DFT results

Experiment gives ZnTe (F-43m) a volume of 28.22 Å³/atom (diffraction). PBE predicts that ZnTe (F-43m) has a volume of 29.5 Å³/atom.

r2SCAN predicts that Hf2ZrC3 (I4/mmm) (on the lattice of Hf2TiC3) (remark: without LO-TO splitting) has a highest zone-center phonon of 682 cm-1.

optB86b-vdW predicts that ZrSiC2 (Cm, monoclinic) has a hole mass (harmonic mean over directions) of 1.625 m_e.

RPBE gives PtTiSSe3 (P3m1, trigonal) a density of states within about 0.2 eV of the Fermi level of 0.309 states/eV per atom.

r2SCAN gives a nanosheet of titanium diselenide (lattice fixed to that of SnSe2) an ionization potential of 5.98 eV.

SevenNet-0 (machine-learned potential) predicts that SnSi3 (R3m, rhombohedral) ((0001) biaxial strain, ε = +1.5%) has an energy relative to the unstrained cell of 3.894 meV/atom and a mean in-plane stress, positive in tension of 1.742 GPa.

PBEsol predicts that Bi2Sn2Au3 (Cm, monoclinic) (pressurized to 9 GPa) has a calculated band gap of 0.00 eV.

In experiments on Ga0.75Al0.25As (alloy, F-43m), the band gap is 1.81 eV (film, 300 K, direct, reflectivity). HSE06@PBE predicts that Ga3AlAs4 (Cm) (+1.5% uniaxial strain along [001]) has a calculated band gap of 1.39 eV.

LDA gives NiAs-type titanium monosulfide (uniaxial [0001] strain of +1.6%) a calculated band gap of 0.00 eV.

Measurements on In0.5Ga0.5N (alloy, wurtzite, P63mc) find a band gap of 1.75 eV (film, 295 K, optical absorption). HSEsol gives GaInN2 (P3m1, trigonal) (pressurized to 8 GPa) a calculated smallest direct gap of 1.454 eV.

PBE gives Y2CaGe2 (P4/mbm, tetragonal) a density of 4.839 g/cm³, a mean distance to the nearest neighbour of 2.870 Å, a lattice constant a of 7.610 Å, a lattice constant c of 4.303 Å and a mean distance from the Ca site to its 4 nearest neighbours of 3.034 Å.

r2SCAN predicts that alpha-nickel(II) sulfide has a density of states within about 0.2 eV of the Fermi level of 0.640 states/eV per atom and a mean Fermi velocity of 3.401 10⁵ m/s.